Simulation summary

DFT-PBEsol predicts that Ag3In in P-3m1 ((0001) plane strained biaxially by -2.4%) has a lowest optical phonon at the zone centre (negative if imaginary) of 45.08 cm⁻¹.

PBE+D3(BJ) gives Al3As4P4Sb5 in P1 (remark: doubtful: it relaxed to a cell whose proportions differ from the given one's by over 8%) a volume of 23.0 Å³ per atom.

revTPSS predicts that CrF6Rb2 in Fm-3m (remark: doubtful: the average over energy may be far from the value at the Fermi level itself, and can even change the other way) has a density of states within about 0.2 eV of the Fermi level of 0.839 states/eV per atom.

DFT-PBE gives a sheet of ordered CdS0.5Se0.5 (remark: doubtful) an electron affinity of 4.54 eV.

DFT-r2SCAN predicts that Hf3Cu4Ge2 in P-62m has a density of states within about 0.2 eV of the Fermi level of 0.303 states/eV per atom.

HSE06@PBE gives ordered Sn0.625Ge0.375O in Imm2 ((001) plane strained biaxially by +2.25%) a calculated smallest direct gap of 1.436 eV.

PET-MAD-S 1.6 (machine-learned potential) predicts that W2NbGeSi5 in I4mm (remark: without LO-TO splitting) has a highest zone-center phonon of 430 cm⁻¹.

DFT-PBE gives Ga3Nb in I4/mmm a volume of 16.1 Å³ per atom. In the lab, it shows a volume of 15.69 Å³/atom (diffraction).